## bcc Nb
PET-OMat-S (machine-learned potential) results
volume: 18.3 Å³/atom
observed: volume 18.56 Å³/atom (diffraction)

## rocksalt BeO
PBEsol results
volume: 5.9 Å³/atom
observed: BeO (P63mc): volume 6.90 Å³/atom (diffraction)

## ordered Zn₀.₅Hg₀.₅Te in #115
PET-OMAD-S (machine-learned potential) results
volume: 31.2 Å³/atom

## TaWMoRh in #216
PBEsol results
volume: 15.5 Å³/atom

## full-Heusler HfNi₂Sn
MACE-MPA-0 (machine-learned potential) results
volume: 15.4 Å³/atom
observed: volume 15.19 Å³/atom (diffraction)

## rocksalt CaSe in #225, biaxial ε_∥ = +2%, (001) plane
PET-OMat-S (machine-learned potential) results
volume: 27.4 Å³/atom

## KLiTe in #129
LDA results
volume: 27.7 Å³/atom
observed: volume 30.12 Å³/atom (diffraction)

## γ-TiAl in P4/mmm, at 2 GPa
PET-OMAD-S (machine-learned potential) results
volume: 15.5 Å³/atom